Calculated properties

## SrZn(CO3)2 (space group R-3)
DFT (r2SCAN) results
average volume per atom: 11.6 A^3/atom

## RhSm2Ge2 (space group #12)
DFT (r2SCAN) results
G-modulus: 49 GPa
E-modulus: 126 GPa

## ordered AgIn0.5Ga0.5Te2(100) surface (space group #82)
r2SCAN+rVV10 results
remark: perhaps lowered by a distortion
surface formation energy: 0.61 J/m^2

## In2GeBi2 (space group #12)
r2SCAN+rVV10 results
theoretical density: 8.37 g cm⁻³
ΔE vs. competing phases: 160 meV per atom
E_coh per atom: 2.76 eV/atom
electronic DOS g(EF): 0.45 per eV per atom

## Y2Ni2Ga7Ge (space group Amm2), (010) surface, no spin
DFT (r2SCAN) results
surface formation energy: 1.10 J/m^2

## AgCd2GaSe4 (space group I-42m)
AFQMC on cohesion (with the RPA's size correction) results
AFQMC cohesive energy: 2.96 eV/atom
relative correlation contribution to the cohesive energy: 43 %

## ZnBeGe2N4 (space group I-42m)
AFQMC on cohesion (against r2SCAN) results
AFQMC correction to E_coh: 0.04 eV/atom

## NbTi2B4 (space group #44)
DFT (r2SCAN) results
calculated E_gap: 0.00 eV

## In4Pb3O12 (space group #2)
hybrid DFT (HSE06) results
calculated minimum vertical gap between the valence and conduction bands: 1.48 eV

## TaZrN (space group #129)
PBEsol with the coupling to phonons results
electronic specific heat coefficient γ: 4.75 mJ/(mol K²)

## SnTi4(102) surface (space group #11)
DFT (r2SCAN) results
surface formation energy: 1.78 J/m^2

## GaZn3 (space group #221)
DFT (r2SCAN) results
ΔEf: 0.07 eV/atom

## Ti2Sn3O10 (space group P-421m)
hybrid DFT (HSE06) results
net spin moment: 0.00 μB per atom

## CrCuO2 (space group #166)
r2SCAN+U+rVV10 results
maximum local moment m_max: 2.42 μB
magnetization: 0.00 T
energy of the lowest non-ferromagnetic order relative to the ferromagnetic state: -10 meV per magnetic atom
experiment: ordered moment = 2.8 μB (for Cr, give or take 0.2, the largest moment of an elliptical helix, at 5 K, by neutron diffraction, on a single crystal)

## CsNiCl3-type CdCsBr3
r2SCAN+U results
calculated minimum vertical gap between the valence and conduction bands: 3.59 eV
experiment: optical gap = 4.1 eV (experimental value quoted from earlier work)

## chalcopyrite-type CuPN2
r2SCAN+rVV10 results
theoretical density: 5.37 g cm⁻³
ΔE vs. competing phases: -20 meV per atom
E_coh per atom: 4.64 eV/atom

## TaGe (space group P213), (201) surface
DFT (r2SCAN) results
surface formation energy: 2.06 J/m^2

## Ag2BeGeS4 (space group I-4)
DFT (r2SCAN) results
ΔEf: -0.53 eV/atom

## half-Heusler NbCoSb (space group F-43m), (210) surface
DFT (r2SCAN) results
surface formation energy: 1.34 J/m^2

## A15 IrTi3(211) surface
DFT-PBEsol results
work function Φ: 3.87 eV

## Sn3Zr5 (space group #193)
DFT-PBEsol results
theoretical density: 7.63 g cm⁻³
ΔE vs. competing phases: -23 meV per atom
electronic DOS g(EF): 0.51 per eV per atom

## BiCsO2 (space group #15)
DFT (r2SCAN) results
bulk modulus K: 23 GPa

## CuNb2S4 (space group P3m1)
r2SCAN+rVV10 results
V_avg (vs. Li, lower cutoff 0.05 V): 1.27 V
lithium storage capacity with a lower cutoff voltage of 0.05 V: 568 mAh/g
volume change on Li uptake down to 0.05 V: 84 %

## K3I2Br (space group P-3m1)
DFT (r2SCAN) results
net spin moment: 0.00 μB per atom